First-principles data

rhombohedral ruthenium [R-3m]
functional: EAM (force field)
average volume per atom: 14.1 Å³/atom
measured: Ru (P63/mmc): volume = 13.55 Å³/atom (diffraction)

rhombohedral InAl₆P₄As₃ [R3m], S substitutional on P (site 3 of 4), 1 in 12
functional: SOGGA
remark: doubtful
total spin moment per cell: 0.340 Bohr magnetons
largest on-site spin moment: 0.013 Bohr magnetons

tetragonal Mg₂AuAg [P4/mmm], Cd substitutional on Mg, 1 in 16
functional: r2SCAN+SOC
density of electronic states g(E) within roughly 0.4 eV on either side of the Fermi level: 0.272 states/eV per atom

trigonal BaOsFeO₆ [P312], neutral interstitial Fe, 27-atom cell
functional: HSE06
density of electronic states g(E) within roughly 0.4 eV on either side of the Fermi level: 0.156 states/eV per atom
spin polarization near E_F: -96.77 %
total spin moment per cell: 16 Bohr magnetons
largest on-site spin moment: 4.053 Bohr magnetons

Hf3Mn2Fe [P4/mmm]
functional: SevenNet-l3i5 (machine-learned potential)
bulk modulus K: 153 GPa

orthorhombic V₅Cr [Cmmm], neutral vanadium vacancy (site 1 of 3), 24-atom cell, Cr-rich
functional: r2SCAN
energy of formation: 3.66 eV

hexagonal Ba₃Mg₃Cu₂Au [P-6]
functional: r2SCAN
density ρ: 5.157 g/cm3
average nearest-neighbour interatomic distance: 3.092 Å
a-axis lattice constant: 8.302 Å
lattice parameter c: 4.363 Å
average distance between Au and its 6 nearest neighbours: 3.324 Å
average distance between Cu and its 6 nearest neighbours: 3.063 Å

CsZnAs [P-6m2], neutral Zn vacancy, 36-atom cell
functional: r2SCAN+rVV10
remark: doubtful: the moment doesn't fit the electron count, so bands are partly filled on this k-mesh
total spin moment per cell: 1 Bohr magnetons
largest on-site spin moment: 0.117 Bohr magnetons